Computed values

Compound, Space group, System, Functional, Remark, Result, lab value
MgZnO2, P3m1, -, GGA-PBE, -, calculated minimum direct band gap 1.717 eV, "MgZnO2 (alloy, P63mc): band gap = 4.5 eV (film)"
ZnSnCl6, -, "sheet, on the lattice of ZnGeCl6", r2SCAN meta-GGA, doubtful, hole effective mass m_h* harmonically averaged over directions 2.014 m₀, -
CGeSi2, No. 8, -, revTPSS, doubtful: it includes the strain energy of another functional's geometry, ΔH_f 0.14 eV/atom, -
Al3As2Sb, P3m1, -, r2SCAN meta-GGA, -, cell volume per atom 25.0 A^3/atom, -
Ge2Ni11Te4, No. 99, at 8 GPa, rVV10, -, lattice parameter a 3.665 Å; lattice constant c 18.61 Å; mass per unit volume 8.644 g/cm3; average nearest-neighbor distance ⟨d_NN⟩ 2.498 Å; d_min(Ni–first shell) 2.486 Å; longest Ni bond length in the first coordination shell 2.638 Å, -
defect chalcopyrite CdGa2Se4, -, -1% biaxial strain in the (110) plane, GLLB-SC, -, hole effective mass m_h* harmonically averaged over directions 0.389 m₀, -
AgBi2Cu2Ni3, No. 25, -, GGA-PBE, -, cell volume per atom 16.3 A^3/atom, -
Li2TiWO6, R3, -1.5% uniaxial strain along [0001], GGA-PBE, -, energy difference ΔE with respect to the unstrained lattice 1.544 meV per atom; uniaxial stress σ (positive in tension) -2.931 GPa, -